Compound & Space group & System & Method & Theoretical bandgap energy [eV] & experiment \\
\hline
RbLiZrF6 & P312 & on the lattice of RbLiTiF6 & PBEsol+U & 7.24 & - \\
Sc4InSnC2 & P-6m2, no. 187 & - & LDA & 0.00 & - \\
ordered BeSn0.5Ge0.5P2 & I-4, no. 82 & biaxially strained by -1% in the (001) plane & HSE & 1.57 & - \\
LaLuNb2O8 & Cm, no. 8 & biaxially strained by +1% in the (001) plane & HISS & 4.99 & - \\
ordered Hg0.5Cd0.5C2N2S2 & I-4, no. 82 & uniaxial [100] strain of -3% & GGA-PBEsol & 2.68 & unstrained Hg0.5Cd0.5C2N2S2 (I-4): band gap 3.27 eV \\
Y6AlGaC2 & Fm-3m & - & HSE12+SOC & 0.00 & - \\
Cd6Ga2N & Fm-3m, no. 225 & - & GGA-PBEsol & 0.00 & - \\
SrPbSe2 & R-3m & on the lattice of CaPbSe2 & HSE & 2.10 & - \\
NaAg2InCl6 & R3, no. 146 & - & RS-DDH & 4.50 & - \\
Zr2Sn & Cmmm, no. 65 & - & r2SCAN+rVV10 & 0.00 & - \\
Ag2Au & I4/mmm, no. 139 & biaxially strained by +3% in the (001) plane, cell otherwise fixed & HLE17 & 0.00 & - \\
D022 TaNi3 & I4/mmm & - & PBEsol+DMFT & 0.00 & - \\
LaRhF6 & R-3, no. 148 & - & LDA & 1.85 & - \\
rock-salt PbSe & Fm-3m & - & HSE & 0.78 & band gap 0.26 eV (rocksalt, direct) \\
MoVC & Cmmm, no. 65 & - & HISS & 0.00 & MoVC (hexagonal): band gap 0 eV (a metal, no gap) \\
BeHg3S2Se2 & Fmm2, no. 42 & biaxially strained by +2% in the (001) plane & r²SCAN & 0.57 & - \\
Heusler Rh2CuSn & - & - & TM & 0.00 & - \\
InGeGaTe3 & I4mm, no. 107 & - & r²SCAN & 0.00 & - \\
Bi2O2Te & I4/mmm, no. 139 & biaxially strained by +1.6% in the (001) plane & LDA & 0.00 & - \\
Cr2TiNbHf2N6 & C2, no. 5 & - & LAK & 0.00 & - \\
ordered In0.75Al0.25Sb & Pm, no. 6 & with the lattice vectors of Ga3AlSb4 & optB88-vdW & 0.52 & - \\
NbZn & P21/m, no. 11 & with the lattice vectors of MoZn & r2SCAN-L & 0.00 & - \\
Li2BaGeSe2S2 & Fmm2 & - & DSH & 3.65 & - \\
vacancy-ordered double perovskite Rb2SnCl6 & Fm-3m, no. 225 & - & LDA & 2.25 & optical gap 4.42 eV (powder, diffuse reflectance) \\